Calculated properties

## As$_3$Ga$_5$NP in Cm, no. 8, $\mathrm{V_{Ga}}^{×}$ (site 2 of 5), supercell of 30 atoms
HSE06 hybrid DFT results
computed largest energy gap near the Fermi level: 0.281 eV
computed energy gap between occupied and unoccupied states: 0.000 eV

## tetragonal Rb2KInF6, Sc dopant on an In site (Sc_In), substituted fraction x = 1/4
HSE06 hybrid DFT results
computed largest energy gap near the Fermi level: 7.713 eV
computed energy gap between occupied and unoccupied states: 7.713 eV

## AgF$_6$Ti in P-1, no. 2
N12-SX results
remark: doubtful
computed largest energy gap near the Fermi level: 2.560 eV

## skippenite (Bi2Se2Te) in R-3m, Hf substituting for Bi, 1 in 14
r2SCAN+rVV10 results
computed largest energy gap near the Fermi level: 1.218 eV
computed energy gap between occupied and unoccupied states: 0.000 eV
lab value: undoped Bi2Se2Te (alloy, R-3m): band gap 0.25 eV (ARPES at 10-80 K)